Simulation summary

## hexagonal SbTaP2I2 (P-6m2, No. 187)
LDA results
calculated energy gap: 0.0 eV

## orthorhombic CdAu2Pt4Li (Pmmm, No. 47)
rSCAN results
near-Fermi-level density of states (DOS, window half-width ≈ 0.2 eV): 0.409 states/eV per atom

## orthorhombic Al7CoTi4 (Imm2, No. 44), -3% (001) biaxial strain
AM05 results
volume: 14 Å3/atom

## Bi4Ti3O12 (C2/m), +0.8% biaxial strain in the (001) plane
PET-OMat-S (machine-learned potential) results
volume: 14 Å3/atom
expt.: unstrained Bi4Ti3O12 (Fmmm): volume = 12.97 Å³/atom (diffraction)

## hexagonal MnTe (P63/mmc, No. 194), +1.5% (11-20) biaxial strain
MACE-MPA-0 (machine-learned potential) results
elastic strain energy: 1.664 meV atom⁻¹
mean in-plane stress σ∥ (positive = tensile): 0.745 GPa

## fluorite-type GeO2
PBE results
volume: 9 Å3/atom
expt.: GeO2 (P42/mnm): volume = 9.23 Å³/atom (diffraction)

## tetragonal ZnO (P42/mnm, No. 136), uniaxially strained by +2% along [001], zero transverse strain
r2SCAN results
calculated energy gap: 1.2 eV
expt.: unstrained ZnO (P63mc): band gap = 3.37 eV (powder, 10 K, photoluminescence)

## rhombohedral SbInSe2Te (R3m, No. 160)
LDA results
remark: doubtful: it includes the strain energy of another functional's geometry
ΔEf: -0.3 eV/atom

## c-BAs, applied [110]–[001] shear of +2.25%
GFN1-xTB (tight binding) results
remark: doubtful
electron effective mass: 0.35 m0

## FeNiPBr, ultrathin sheet, -0.8% in-plane uniaxial strain perpendicular to the shortest lattice vector
PBEsol results
remark: without LO-TO splitting
top zone-centre optical mode: 441 cm^-1

## monoclinic Al2GaInAsP2Sb (Pm, No. 6), applied [001]–[010] shear of +2.25%
MS2 results
electron effective mass: 0.18 m0

## trigonal Pt3SSe5 (P3m1, No. 156), (0001) plane strained biaxially by +2%, remaining dimensions unchanged
PBE+D3(BJ) results
near-Fermi-level density of states (DOS, window half-width ≈ 0.2 eV): 0.227 states/eV per atom
elastic strain energy: 11.12 meV atom⁻¹
mean in-plane stress σ∥ (positive = tensile): 4.693 GPa

## cubic PbTiSr2O6 (Fm-3m, No. 225)
PBEsol results
Poisson's ratio from the Hill-averaged bulk and shear moduli: 0.292
longitudinal wave velocity of the polycrystalline aggregate: 6.195 km s⁻¹
polycrystalline shear wave velocity: 3.359 km s⁻¹
ΘD (elastic): 470.3 K

## rhombohedral HfSiC2 (R3m, No. 160), +2.25% (0001) biaxial strain
GW (G0W0 from PBE) results
calculated direct gap Eg,dir: 1.810 eV

## wurtzite CdSe (P63mc, No. 186), +0.75% (0001) biaxial strain
SevenNet-0+D3(BJ) (machine-learned potential) results
remark: without LO-TO splitting
top zone-centre optical mode: 179 cm^-1

## tetragonal Fe2KAs2 (I4/mmm, No. 139), uniaxial [100] strain of +0.5%
PBEsol results
magnetic moment: 0.3 μB per atom

## monoclinic MnAg3As2O8 (C2/c, No. 15)
PBE+U results
magnetic moment: 0.3 μB per atom

## rock-salt ZrN
PBE results
volume: 12 Å3/atom
expt.: volume = 11.99 Å³/atom (diffraction)

## hexagonal Fe2AsBr (P-6m2, No. 187), ferromagnetic (10-10) sheets with alternating magnetization
PBEsol results
near-Fermi-level density of states (DOS, window half-width ≈ 0.4 eV): 0.681 states/eV per atom
max. atomic spin moment ms: 2.445 Bohr magnetons
energy relative to the ferromagnetically initialized state: -132.7 meV per Fe atom

## orthorhombic InAgSeTe (I212121, No. 24), -2.4% (001) biaxial strain
PBE results
distance from tellurium to the furthest atom in its first coordination sphere: 2.823 Å
strain perpendicular to the (001) plane: 3.308 %

## trigonal ZnHgS2 (P3m1, No. 156), uniaxial [11-20] strain of +3%
PBEsol results
lattice constant a: 3.937 Å
cell length c: 6.538 Å
calculated density: 6.115 g/cm³
mean NN distance: 2.379 Å
distance from zinc to the closest atom in its first coordination shell: 2.314 Å
distance from zinc to the furthest atom in its first coordination sphere: 2.406 Å

## chalcopyrite GaLiTe2
PET-MAD-S 1.6+D3(BJ) (machine-learned potential) results
volume: 29 Å3/atom

## Mn6TeSe5 (R32)
PBEsol results
max. atomic spin moment ms: 4.436 Bohr magnetons

## CaCN2 (R-3m), +2.4% uniaxial strain along [11-20]
PBE results
static k value: 9

## YCl, ultrathin sheet
PBE results
workfunction: 4.9 eV

## tetragonal IrRuSi4 (P4/mmm, No. 123), +2% (110) biaxial strain
PBEsol results
near-Fermi-level density of states (DOS, window half-width ≈ 0.2 eV): 0.561 states/eV per atom

## tetragonal PbHgS2 (P4/mmm, No. 123)
PET-MAD-S 1.6 (machine-learned potential) results
bulk modulus B0: 62 GPa

## WReSe4, sheet
PBE results
workfunction: 4.2 eV

## monoclinic FeBiSc2O6 (Cm, No. 8)
LDA results
remark: doubtful: it includes the strain energy of another functional's geometry
ΔEf: -2.5 eV/atom

## CdPbSTe (R3m)
PET-OMAD-S (machine-learned potential) results
volume: 26 Å3/atom

## hexagonal CdS (P63/mmc, No. 194)
r²SCAN+rVV10 results
volume: 20 Å3/atom
expt.: CdS (F-43m): volume = 24.81 Å³/atom (diffraction)

## tetragonal InSb (P4/mmm, No. 123), input structure in space group P4/mmm
PBE results
remark: doubtful: it includes the strain energy of another functional's geometry
ΔEf: 0.1 eV/atom
expt.: InSb (F-43m): formation enthalpy = -30.5 kJ/mol (298.15 K)